Calculated properties

Within DFT (r2SCAN), Y4CdSi3O13 (space group P63) is found to have a theoretical Eg^dir of 4.33 eV.

Al2NbO5F (space group C2/m) was studied in hybrid DFT (HSE06), where its theoretical Eg^dir equals 5.03 eV.

GaPO4 (space group F-43m) was studied in DFT (PBE), where its theoretical Eg^dir equals 4.18 eV. In experiments on GaPO4 (P3121), the band gap is 7.1 eV.

Li5BiO5 (space group C2/m) was studied in r2SCANh, where its theoretical Eg^dir equals 3.49 eV, its ρ_calc equals 4.70 g/cc and its energy relative to competing phases equals -2 meV/atom.

Mn3Fe2Se6 (space group Pmm2) was studied in hybrid DFT (HSE06), where its theoretical Eg^dir equals 2.00 eV.

Within HSE06+D3, LaZrO2N (space group P212121) is found to have a theoretical Eg^dir of 3.57 eV, a ρ_calc of 6.72 g/cc and an energy relative to competing phases of 16 meV/atom. In experiments on LaZrO2N (Pnma), the band gap is 2.8 eV.

Within hybrid DFT (HSE06), CaAg2O2 (space group P41212) is found to have a theoretical Eg^dir of 2.32 eV, a ρ_calc of 5.47 g/cc and an energy relative to competing phases of 16 meV/atom.

Within r2SCANh, La2ScGaO6 (space group P21/c) is found to have a theoretical Eg^dir of 5.87 eV and a ρ_calc of 6.50 g/cc.